We ran r2SCAN+U on SrMn2F6 (P-31m, no. 162) and found that its calculated band-gap energy is 3.45 eV.
When Ba6Y2Ga4O15 (P2/c) is calculated with DD-r2SCANH with spin-orbit coupling, the calculated band-gap energy is 6.56 eV.
We ran DFT-HSE06 on CsAl3(Se2O5)3(SeO3)2 (P-62c, no. 190) and found that its calculated band-gap energy is 5.04 eV.
When Ba4Ta2O9 (P63/m) is calculated with DFT-HSE06, the calculated band-gap energy is 5.59 eV.
When AlNb3O9 (P-6c2) is calculated with GW (G₀W₀@HSE06), the calculated band-gap energy is 7.03 eV.
When Ca2FeAlO5 (Ima2) is calculated with DFT-r2SCAN, the calculated band-gap energy is 1.23 eV.
When RbCaPS4 (P2_1/m, no. 11) is calculated with DFT-HSE06, the calculated band-gap energy is 3.81 eV.
We ran DFT-r2SCAN on K3BAs2 (C2/c, no. 15) and found that its calculated band-gap energy is 1.86 eV.
When BaCa2Sb2 (P-3m1, no. 164) is calculated with DFT-HSE06, the calculated band-gap energy is 1.73 eV.
When Ti2VO4 (Fdd2, no. 43) is calculated with r2SCANh, the calculated band-gap energy is 0.85 eV.
We ran DFT-PBEsol on antiperovskite Cr3GaN (Pm-3m, no. 221) and found that its calculated band-gap energy is 0.00 eV.
We ran DFT-r2SCAN on NaInW2O8 (P2/c) and found that its calculated band-gap energy is 3.71 eV.
When TmCuMo2O8 (C2/c, no. 15) is calculated with DFT-HSE06 (remark: 4f levels left out), the calculated band-gap energy is 1.35 eV.
As measured, MgAl2S4 (Pnma) has an optical gap of 4.33 eV (at 13 K, by optical absorption, on a single crystal). We ran DFT-HSE06 on spinel magnesium thioaluminate and found that its calculated band-gap energy is 3.49 eV.
When Fe5(PO4)4 (P-1, no. 2) is calculated with r2SCAN+U, the calculated band-gap energy is 1.12 eV.
We ran DFT-HSE06 on LiCuO2 (C2/m, no. 12) and found that its calculated band-gap energy is 2.32 eV.